{"formula": "rhombohedral CaBiCl2", "sg": "No. 166", "xc": "hybrid DFT (HSE06)", "calculated band gap [eV]": 1.08}
{"formula": "triclinic PdSe2I2Br4", "sg": "No. 2", "xc": "hybrid DFT (HSE06)", "calculated band gap [eV]": 1.89}
{"formula": "triclinic As2TeSeS", "sg": "No. 1", "xc": "r2SCAN+D4", "calculated band gap [eV]": 0.78}
{"formula": "tetragonal trisodium orthovanadate", "sg": "No. 121", "xc": "hybrid DFT (HSE06)", "calculated band gap [eV]": 5.58}
{"formula": "triclinic BaGeB2O6", "sg": "No. 1", "xc": "DFT (r2SCAN)", "calculated band gap [eV]": 5.26}
{"formula": "orthorhombic antimony sulphoiodide", "sg": "No. 62", "xc": "hybrid DFT (HSE06)", "calculated band gap [eV]": 2.17, "measured": "band gap 1.89 eV (paraelectric orthorhombic Pnma, single crystal, 300 K, optical absorption spectroscopy)"}
{"formula": "MgAl2Te4", "sg": "I-4", "xc": "DFT (r2SCAN)", "calculated band gap [eV]": 2.67}
{"formula": "tetragonal YbClF", "sg": "No. 129", "xc": "DD-RSH-CAM with spin-orbit coupling", "calculated band gap [eV]": 6.51}
{"formula": "Cu3SnI6", "sg": "P312", "xc": "hybrid DFT (HSE06)", "calculated band gap [eV]": 0.13}
{"formula": "cubic Co6RhIr", "sg": "No. 225", "xc": "DFT (r2SCAN)", "calculated band gap [eV]": 0.00}
{"formula": "monoclinic Rb2Ag2SiTe4", "sg": "No. 13", "xc": "r2SCAN+rVV10", "calculated band gap [eV]": 1.60}
{"formula": "monoclinic Cd3C2O5(CO3)2", "sg": "No. 5", "xc": "hybrid DFT (HSE06)", "calculated band gap [eV]": 4.84}
{"formula": "orthorhombic KRu2Ge2", "sg": "No. 70", "xc": "DFT (r2SCAN)", "calculated band gap [eV]": 0.00}
{"formula": "tetragonal RuVSbO6", "sg": "No. 102", "xc": "DFT (r2SCAN)", "calculated band gap [eV]": 0.00}
{"formula": "triclinic Li2ZnIn2S5", "sg": "No. 2", "xc": "hybrid DFT (HSE06)", "calculated band gap [eV]": 1.79}
{"formula": "rhombohedral Li2BeTeBr2", "sg": "No. 160", "xc": "hybrid DFT (HSE06)", "calculated band gap [eV]": 3.37}